We ran HSE06 hybrid DFT on Mo2MnO8 (P-1, triclinic) and found that its calculated Eg is 3.34 eV.

When La7As5Te (Cmcm, orthorhombic) is calculated with r2SCAN+rVV10, the calculated Eg is 0.00 eV.

We ran HSE06 hybrid DFT on Cd4BeTe5 (I-4) and found that its calculated Eg is 1.98 eV.

When Rb3SnF7 (Cm) is calculated with HSE06 hybrid DFT, the calculated Eg is 6.51 eV.

When tantalum triselenide (TaSe3) (Pmmn, orthorhombic) is calculated with HSE06 hybrid DFT, the calculated Eg is 0.00 eV. As measured, TaSe3 (P21/m) has a band gap of 0 eV (a metal, no gap).

When C10H10N4O (Cc, monoclinic) is calculated with HSE06 hybrid DFT, the calculated Eg is 3.29 eV.

We ran HSE06 hybrid DFT on La2OSeF2 (P63/m, hexagonal) and found that its calculated Eg is 3.59 eV.

When CdC10N2H8Br2 (Cmmm, orthorhombic) is calculated with HSE06 hybrid DFT, the calculated Eg is 3.04 eV.

We ran GW (G0W0@r2SCAN) on PbSb2O6-type manganese antimonate and found that its calculated Eg is 3.26 eV. When MnSb2O6 (P321) is measured, the band gap is 1.78 eV (nanostructure, photoacoustic spectroscopy).

We ran r2SCAN+rVV10 on Na5P3O10·6H2O (P-1, triclinic) and found that its calculated Eg is 5.16 eV.

When Ca4AuGa3 (Pmm2) is calculated with r2SCAN meta-GGA, the calculated Eg is 0.00 eV.

When CuPt2Rh (P4/mmm, tetragonal) is calculated with HSE06 hybrid DFT, the calculated Eg is 0.00 eV.

When Rh5ScCa2Ge2 (P4/mbm, tetragonal) is calculated with r2SCAN meta-GGA, the calculated Eg is 0.00 eV.

When Nb2Ti2EuNa3O12 (P1, triclinic) is calculated with HSE06 hybrid DFT, the calculated Eg is 3.04 eV.

When Y13Lu3O24 (C2, monoclinic) is calculated with HSE06 hybrid DFT, the calculated Eg is 5.59 eV.

We ran r2SCAN meta-GGA on La8Ir5Pt (I-4) and found that its calculated Eg is 0.00 eV.

We ran HSE06 hybrid DFT on K2PtCl6-type MoRb2Br6 and found that its calculated Eg is 1.03 eV.

When UCuBa2O6 (I4/mmm, tetragonal) is calculated with r2SCAN meta-GGA, the calculated Eg is 1.28 eV.

We ran r2SCAN+U on UPbNa2Cl8 (P2/m, monoclinic) and found that its calculated Eg is 1.38 eV.

When InAgF6 (R-3, rhombohedral) is calculated with HSE06 hybrid DFT, the calculated Eg is 2.85 eV.

When ScYCs2Se4 (P-3m1, trigonal) is calculated with HSE06 hybrid DFT, the calculated Eg is 2.44 eV.

When MgRh2Sn (Fm-3m) is calculated with r2SCAN meta-GGA, the calculated Eg is 0.00 eV.

When Ba5La (Cm) is calculated with r2SCAN meta-GGA, the calculated Eg is 0.00 eV.

When Hf3GaN2 (P63/mmc, hexagonal) is calculated with HSE06 hybrid DFT, the calculated Eg is 0.00 eV.

When MnZnTl2Br6 (I4, tetragonal) is calculated with HSE06 hybrid DFT, the calculated Eg is 3.34 eV.

We ran HSE06 hybrid DFT on Mn3LiRb4Br12 (Im-3m, cubic) and found that its calculated Eg is 0.00 eV.

We ran HSE06 hybrid DFT on HfPTe (Immm, orthorhombic) and found that its calculated Eg is 0.00 eV.

When MnLiOTe (Pmma, orthorhombic) is calculated with HSE06 hybrid DFT, the calculated Eg is 0.00 eV.

When ZrLiRbS3 (P21/m, monoclinic) is calculated with HSE06 hybrid DFT, the calculated Eg is 2.43 eV.

When BiRhO3 (Cmcm) is calculated with HSE06 hybrid DFT, the calculated Eg is 1.98 eV. In experiments on BiRhO3 (Pnma), the band gap is 1.3 eV (powder, diffuse reflectance).

When TaRhS4 (Pmn21) is calculated with HSE06 hybrid DFT, the calculated Eg is 1.01 eV.

When Zn4Ag2Pd2Ba3 (P-3m1, trigonal) is calculated with r2SCAN meta-GGA, the calculated Eg is 0.00 eV.